How well do first-principles methods describe layered LiRhO2 (R-3m)?

Lattice constant a. Calculations give 3.079 Å with DFT-PBE, 3.047 Å with DFT-PBEsol, 3.04 Å with DFT-r2SCAN and 3.021 Å with DFT-HSE06. Measurements give 3.02 Å (CsCl2I type) and 3.018 Å (powder).

Lattice constant c. Calculations give 14.15 Å with DFT-PBE, 14.05 Å with DFT-r2SCAN, 13.9 Å with DFT-PBEsol and 14.15 Å with DFT-HSE06. Measurements give 14.3 Å (CsCl2I type) and 14.2 Å (powder).